Computed values

When tetragonal SnSc$_{2}$Te$_{4}$ (space group I$\bar{4}$m2) is calculated with rev-vdW-DF2, the calculated E$_{g}$^dir is 0.380 eV. We ran GGA-PBEsol on KCl and found that its incompressibility is 19 GPa. In experiments on it, the bulk modulus is 17 GPa (sylvite, 298 K). When tetragonal V$_{2}$CrMo$_{3}$Mn$_{6}$ (space group I4mm) (at 1.5 GPa) is calculated with r²SCAN, the DOS within ~0.4 eV of E$_{F}$ is 0.975 states/eV per atom. We ran r²SCAN on cubic Hf$_{3}$VN (space group Pm$\bar{3}$m) and found that its ΔE$_{f}$ is -0.73 eV/atom. When hexagonal ZrCo$_{7}$ (space group P$\bar{6}$m2) (cell parameters taken from TiCo$_{7}$) is calculated with r²SCAN, the elastic stiffness constant C$_{13}$ is 172.6 GPa, the elastic stiffness constant C$_{33}$ is 346.7 GPa, the elastic stiffness constant C$_{44}$ is 67.52 GPa, the maximum local spin moment is 1.873 μ_B, the VRH Poisson's ratio is 0.449 and the longitudinal sound speed in the polycrystalline material is 5.438 km s⁻¹. When tetragonal Mn$_{8}$Sn (space group I4/mmm) (+1% strain applied along the [001] axis) is calculated with r²SCAN, the DOS within ~0.2 eV of E$_{F}$ is 1.011 states/eV per atom, the strain energy E$_{s}$ is 0.699 meV per atom and the uniaxial stress (+ tensile, − compressive) is 1.996 GPa. When ZrTaTi2V2Ru2 (space group P-4m2) is calculated with HSEsol, the calculated energy gap is 0.00 eV. When rhombohedral GeSi$_{2}$C$_{2}$ (space group R3m) is calculated with PET-OMAD-S (machine-learned potential) (remark: doubtful: it includes the strain energy of another functional's geometry), the ΔE$_{f}$ is 0.16 eV/atom. We ran r²SCAN on Ga2AlN2P (space group Imm2) (+0.5% biaxial strain in the (010) plane) and found that its lattice parameter a is 3.413 Å, its cell parameter along the b axis is 10.11 Å, its lattice constant c is 4.817 Å, its mass density is 4.505 g cm⁻³, its mean nearest-neighbour distance is 1.992 Å and its minimum distance from Ga to its nearest neighbors is 1.974 Å. When trigonal Cd$_{2}$ZnS$_{2}$Se (space group P3m1) is calculated with PET-MAD-S 1.6 (machine-learned potential), the cell volume per atom is 24.4 Å³ per atom. We ran TASK on LiCd2GaSe4 (space group I-42m) and found that its hole effective mass (harmonic mean over directions) is 0.482 m₀. We ran r2SCAN+SOC on CeSF (space group P4/nmm) and found that its calculated energy gap is 0.00 eV. Measurements on CeSF (P4/nmm) find an optical gap of 2.08 eV (at an unstated temperature, by optical spectroscopy). We ran OFR2 on cubic Ti$_{3}$Ni (space group Pm$\bar{3}$n) and found that its calculated energy gap is 0.00 eV. We ran HSE on tetragonal SrPdAgAsSb (space group P4/nmm) (remark: doubtful: it includes the strain energy of another functional's geometry) and found that its ΔE$_{f}$ is -0.65 eV/atom. We ran SOGGA on RuCo2NiIrAl5 (space group Amm2) and found that its DOS within ~0.2 eV of E$_{F}$ is 0.399 states/eV per atom and its maximum local spin moment is 0.000 μ_B. We ran HSE on Ga7N3Sb2As2 (space group P1) and found that its calculated E$_{g}$^dir is 0.929 eV. We ran r²SCAN on monoclinic La$_{8}$Pd$_{2}$Se$_{2}$S$_{3}$O (space group C2/m) (at 4.5 GPa) and found that its longest Se bond length in the first coordination shell is 3.118 Å and its (V − V$_{0}$)/V$_{0}$ is -5.253 %. We ran PET-OMat-S (machine-learned potential) on triclinic MoCo$_{3}$SiGe$_{3}$ (space group P1) (at 7.5 GPa) and found that its cell volume per atom is 12.7 Å³ per atom. When monoclinic Pd$_{3}$Pb$_{4}$ (space group C2/m) is calculated with SevenNet-0 (machine-learned potential), the ΔE$_{f}$ is -0.24 eV/atom. We ran HSE on Y2PdMn3Ga4 (space group P-4m2) and found that its net spin moment is 1.23 μ_B/atom. We ran r2SCAN+D3(BJ) on triclinic C$_{6}$H$_{5}$ClN$_{2}$ (space group P$\bar{1}$) (remark: doubtful) and found that its hole effective mass (harmonic mean over directions) is 4.022 m₀. When orthorhombic ordered Hg$_{0.4}$Cd$_{0.6}$Se$_{0.8}$Te$_{0.2}$ (space group Imm2) is calculated with HSE, the calculated energy gap is 0.57 eV. When orthorhombic Rb$_{2}$CdGe (space group Cmcm) is calculated with GGA-PBEsol, the cell volume per atom is 36.1 Å³ per atom. When VTi4S6Se4 (space group P3m1) (on the lattice of VSn4S6Se4) is calculated with r2SCAN+rVV10, the DOS within ~0.4 eV of E$_{F}$ is 0.462 states/eV per atom, the spin polarisation in the vicinity of the Fermi level is 30.05 % and the maximum local spin moment is 1.595 μ_B. We ran GLLB-SC on a sheet of ScGeBiTe4 and found that its hole effective mass (harmonic mean over directions) is 0.455 m₀. We ran HSE06+D3(BJ) on triclinic C$_{7}$H$_{9}$NO$_{2}$S (space group P1) (remark: doubtful) and found that its hole effective mass (harmonic mean over directions) is 2.858 m₀. We ran r²SCAN on monoclinic Rb$_{2}$AgTlF$_{6}$ (space group C2/m) (+2% strain applied along the [100] axis) and found that its cell volume per atom is 18.2 Å³ per atom. When tetragonal V$_{4}$MnRu (space group P4/mmm) is calculated with MS0, the calculated energy gap is 0.00 eV. When rhombohedral Sn$_{3}$WSe$_{8}$ (space group R$\bar{3}$m) is calculated with r2SCAN+rVV10, the calculated energy gap is 0.00 eV. When tetragonal Ti$_{2}$Ru$_{2}$Co$_{2}$ZnAl (space group P$\bar{4}$m2) is calculated with r2SCAN+rVV10, the DOS within ~0.2 eV of E$_{F}$ is 0.658 states/eV per atom. We ran rev-vdW-DF2 on tetragonal Ni$_{5}$AlSe$_{2}$ (space group I4/mmm) and found that its DOS within ~0.2 eV of E$_{F}$ is 0.569 states/eV per atom. When hexagonal NpBr$_{3}$ (space group P6$_{3}$/m) (ε$_{biax}$ = +2.4% in the (0001) plane) is calculated with r2SCAN-L, the net spin moment is 1.00 μ_B/atom.